DFT results

At the r2SCAN+rVV10 level, Tl2MgNiCl6 [P4/mmm] shows a calculated minimum direct band gap of 2.04 eV.

At the HSEsol level, TlCu2Br3 [Cmcm] shows a calculated minimum direct band gap of 3.23 eV, a calculated band gap with SOC of 2.85 eV, a density ρ of 5.98 g/cc and a formation energy with respect to competing phases of 12 meV/atom.

According to HSE06, orthorhombic Sb2Se3 [Pnma] has a calculated minimum direct band gap of 1.43 eV. As measured, it has a smallest direct gap of 1.17 eV (orthorhombic, 298 K).

According to r2SCAN, rhombohedral potassium bromate (KBrO3) [R3m, no. 160] has a calculated minimum direct band gap of 4.20 eV.

According to HSE06, monoclinic LuO4I [P2_1, no. 4] has a calculated minimum direct band gap of 4.21 eV, a density ρ of 7.00 g/cc and a formation energy with respect to competing phases of 36 meV/atom.

According to r2SCAN+U, tetragonal MnNiTl2Cl6 [P4/mmm, no. 123] has a calculated minimum direct band gap of 2.98 eV.

According to HSE06, tetragonal potassium hexabromotellurate (K2TeBr6) [P4/mnc, no. 128] has a calculated minimum direct band gap of 2.97 eV.

According to HSE06, monoclinic Sc5SbS5Cl8 [Pm, no. 6] has a calculated minimum direct band gap of 2.90 eV.

At the HSE06 level, KAsF6 [R-3] shows a calculated minimum direct band gap of 8.24 eV.

At the HSE06 level, monoclinic SnBaP2S6 [P2_1, no. 4] shows a calculated minimum direct band gap of 3.37 eV.

According to HSE06, cubic RhPSe [P2_13, no. 198] has a calculated minimum direct band gap of 2.13 eV.

At the HSE06 level, trigonal In2Cd3S6 [P3m1, no. 156] shows a calculated minimum direct band gap of 1.71 eV.

According to HSE06, orthorhombic TaRb2F7 [Pmmn, no. 59] has a calculated minimum direct band gap of 7.92 eV.

At the PBE0 level, tetragonal beryllium metaphosphate (BeP2O6) [P4_32_12, no. 96] shows a calculated minimum direct band gap of 8.73 eV and a density ρ of 2.50 g/cc.

At the HSE06+D3 level, cubic ZnLu2Se4 [Fd-3m, no. 227] shows a calculated minimum direct band gap of 1.05 eV, a density ρ of 6.97 g/cc and a formation energy with respect to competing phases of 25 meV/atom.

At the r2SCAN level, monoclinic Mn5Na6Te8 [C2, no. 5] shows a calculated minimum direct band gap of 1.94 eV.

According to HSEsol, beta-silver iodide has a calculated minimum direct band gap of 2.38 eV and a density ρ of 5.70 g/cc. In the lab, AgI (P63mc) shows a band gap of 2.8 eV (wurtzite, 300 K) and a density of 5.684 g/cm³ (iodargyrite).

According to HSE06, triclinic Ti3Cu2O7 [P-1, no. 2] has a calculated minimum direct band gap of 1.85 eV and a density ρ of 4.72 g/cc.

At the HSE06 level, orthorhombic calcium ferrate(IV) shows a calculated minimum direct band gap of 0.83 eV.

At the HSE06 level, orthorhombic Ra3IBr5 [Amm2, no. 38] shows a calculated minimum direct band gap of 4.67 eV.

At the HSE06 level, orthorhombic Hg3Cs2Te4 [Ibam, no. 72] shows a calculated minimum direct band gap of 2.00 eV.

According to HSE06, tetragonal VRaN2F4 [I-4m2, no. 119] has a calculated minimum direct band gap of 2.11 eV and a density ρ of 4.91 g/cc.

At the HSE06 level, hexagonal BaK4S3 [P6_3/mmc, no. 194] shows a calculated minimum direct band gap of 3.39 eV.

At the HSE06 level, Sr3Co(CN)3 [P63/m] shows a calculated minimum direct band gap of 2.03 eV.

At the HSE06 level, orthorhombic Pb2Cl3F [Fmm2, no. 42] shows a calculated minimum direct band gap of 4.37 eV and a density ρ of 5.38 g/cc.

At the r2SCAN level, monoclinic ScLiS2 [Cm, no. 8] (nonmagnetic calculation) shows a calculated minimum direct band gap of 0.36 eV.

At the HSE06 level, monoclinic SrBaSi2O6 [P2_1, no. 4] shows a calculated minimum direct band gap of 6.42 eV.

At the HSE06 level, tetragonal HgCs2GePo4 [I-42m, no. 121] shows a calculated minimum direct band gap of 1.15 eV.

According to PBE, rhombohedral magnesium hafnate (MgHfO3) [R-3, no. 148] has a calculated minimum direct band gap of 5.05 eV.

At the PBE level, cubic NiSi3P4 [P-43m, no. 215] shows a calculated minimum direct band gap of 0.73 eV.

At the r2SCAN+rVV10 level, orthorhombic niobium dioxyfluoride (NbO2F) [Pmma, no. 51] shows a calculated minimum direct band gap of 2.59 eV. Experimentally, NbO2F (alloy, Pm-3m) has a band gap of 3.2 eV.

At the HSE06+D3 level, trigonal ZrAgIO6 [P312, no. 149] shows a calculated minimum direct band gap of 2.96 eV and a density ρ of 5.64 g/cc.